{"compound": "NaFeMnO4", "space_group": "Imma", "system": "+1.5% uniaxial strain along [001], other dimensions held", "method": "DFT (PBEsol)", "calculated electronic band gap [eV]": 0.00}
{"compound": "Pb2Ru", "space_group": "P42/mnm", "method": "DFT (PBEsol)", "calculated electronic band gap [eV]": 0.00}
{"compound": "Zn2Pb2SeSTe2", "space_group": "P3m1", "method": "DFT (PBEsol)", "calculated electronic band gap [eV]": 0.50}
{"compound": "SZO", "space_group": "Pm-3m", "system": "same cell size and shape as BaZrO3", "method": "HSE06@PBE", "calculated electronic band gap [eV]": 5.06}
{"compound": "WMoTe4", "space_group": "P-6m2", "system": "-0.8% uniaxial strain along [1-100]", "method": "PBE0@PBE", "calculated electronic band gap [eV]": 1.78}
{"compound": "GaAl2As2P", "space_group": "Cm", "system": "+3.6% uniaxial strain along [100], other dimensions held", "method": "HSE06@PBE", "calculated electronic band gap [eV]": 1.95}
{"compound": "ordered In2S1.5Se1.5", "space_group": "P2/m", "method": "HSE06+D3(BJ)-ATM", "calculated electronic band gap [eV]": 0.88}
{"compound": "MnCdSeTe", "space_group": "Cm", "method": "hybrid DFT (HSE06)", "calculated electronic band gap [eV]": 1.59}
{"compound": "NiAs-type manganese selenide", "experiment": "MnSe (NaCl type, Fm-3m): band gap 2.5 eV", "method": "hybrid DFT (HSE06)", "calculated electronic band gap [eV]": 1.81}
{"compound": "MoSSe", "space_group": "P-6m2", "system": "[1-100]–[11-20] shear strain: +5.4%", "experiment": "MoSSe (P3m1): optical gap 1.78 eV (film, 1 layer, 0 K, photoluminescence of the neutral exciton)", "method": "GW (G₀W₀@LDA)", "remark": "doubtful", "calculated electronic band gap [eV]": 1.04}
{"compound": "gallium telluride", "space_group": "R3m", "experiment": "GaTe (layered, C2/m): band gap 1.8 eV (0 K)", "method": "GW (G₀W₀@PBEsol)", "calculated electronic band gap [eV]": 0.78}
{"compound": "HfSSe", "space_group": "P3m1", "method": "r2SCAN+rVV10", "calculated electronic band gap [eV]": 1.03}
{"compound": "WMoS2Se2", "space_group": "P3m1", "system": "+1% biaxial strain in the (0001) plane", "experiment": "WMoS2Se2 (alloy, P63/mmc): optical gap 1.74 eV (nanostructure, UV-Vis absorbance)", "method": "GW (G₀W₀@PBEsol)", "calculated electronic band gap [eV]": 1.13}
{"compound": "NbRb3S4", "space_group": "I-42m", "system": "same cell size and shape as Rb3NbSe4", "method": "DFT (PBEsol)", "calculated electronic band gap [eV]": 2.41}
{"compound": "ordered Sc0.5In0.5N", "space_group": "P4/mmm", "system": "[001] axis strained uniaxially by +0.5%", "method": "GW (G₀W₀@PBE)", "calculated electronic band gap [eV]": 1.37}
{"compound": "PbSrPBr", "space_group": "Pmm2", "system": "same cell size and shape as BaPbPBr", "method": "DFT (r2SCAN)", "calculated electronic band gap [eV]": 0.33}